DFT results

[MACE-MPA-0 (machine-learned potential)] tetragonal Au5 Ti3 (space group P4/mmm): compression modulus = 158 GPa
[DSH] β-GaSe (space group P63/mmc): computed maximum gap around the Fermi energy = 1.861 eV, computed energy separation between the highest filled and lowest empty states = 1.861 eV [observed: band gap = 2.0 eV]
[HSE06] CsSrSb (space group P4/nmm): compression modulus = 16 GPa
[r2SCAN+SOC] monoclinic In1 Pd5 Sc6 (space group C2/m), neutral missing palladium atom (site 1 of 3), 24-atom cell, from the pure elements (remark: doubtful: it includes the strain energy of another functional's geometry): formation energy E_f = 2.24 eV
[PBEsol] Sb2 Sr2 Te1, (101)-oriented film, about 12 Å thick (on the ordered crystal's own axes), with Nb for the outermost Sb: mean nearest-neighbor separation = 3.086 Å, height difference Δz between the highest and lowest atoms = 11.30 Å, minimum distance d_min from a substitution site to any atom in the rest of the slab = 2.678 Å
[SevenNet-0 (machine-learned potential)] Hf2PSe2 (space group R-3m), Mo substituting for Hf, 1 in 14 (remark: doubtful: it includes the strain energy of another functional's geometry): energy of substitution = 2.04 eV
[HSEsol] Rh5Pt7 (space group C2/m), Ir substituting for Pt (next to 6 Pt and 6 Rh), 1 in 21: N(E) within ~0.4 eV of EF = 1.083 states/eV per atom
[r2SCAN] tetragonal Al1 Pd3 (space group P4/mbm): N(E) within ~0.4 eV of EF = 0.575 states/eV per atom